| compound | symmetry | case | theory | remark | result | lab value |
|---|---|---|---|---|---|---|
| Ge3PbSe2Te2 | #12 | - | PBEsol | - | ΔEf -0.21 eV per atom | - |
| Nb4Se9TeZr | #156 | - | PBE+D3(BJ) | - | density of states within about 0.4 eV of the Fermi energy 0.510 states/eV per atom | - |
| B12GdSm | #123 | - | PBE+U | - | average volume per atom 9.9 Å³ per atom | - |
| CCrHfN | #156 | - | PBEsol | - | mass density 10.69 g/cm3; average nearest-neighbour interatomic distance 2.107 angstrom; lattice parameter a 2.888 angstrom; lattice parameter c 5.517 angstrom; mean bond length between the Cr site and its 6 nearest neighbours 2.061 angstrom | - |
| C2SiTi | #156 | with the lattice vectors of ZrSiC2 | PBEsol | without LO-TO splitting | highest phonon wavenumber at q = 0 (without LO–TO splitting) 697 cm^-1 | - |
| orthorhombic zinc monoantimonide | - | ε_[100] = +1%, uniaxial | PBEsol | - | average volume per atom 23.9 Å³ per atom | unstrained ZnSb (Pbca): volume = 24.41 Å³/atom (diffraction) |
| CrNbN2 | R-3m | - | r2SCAN | doubtful: it relaxed to a cell whose proportions differ from the given one's by over 8% | average volume per atom 9.9 Å³ per atom | - |
| HfMg2O6Zr | #225 | - | r2SCAN | - | ΔEf -2.75 eV per atom | - |